UMn2 (Fd-3m): calculated and measured properties

Density: calculated: DFT (r2SCAN) 11.81 g/cm³ | expt.: 12.57 g/cm³ (C15)
Volume: calculated: SevenNet-l3i5 (machine-learned potential) 14.64 Å³/atom; DFT (r2SCAN) 16.3 Å³/atom | expt.: 15.36 Å³/atom (diffraction); 15.31 Å³/atom (diffraction); 15.23 Å³/atom (diffraction)
Band gap: calculated: DFT (LDA) 0.00 eV; DFT (r2SCAN) 0.00 eV | expt.: 0 eV (MgCu2 type, metallic, no gap)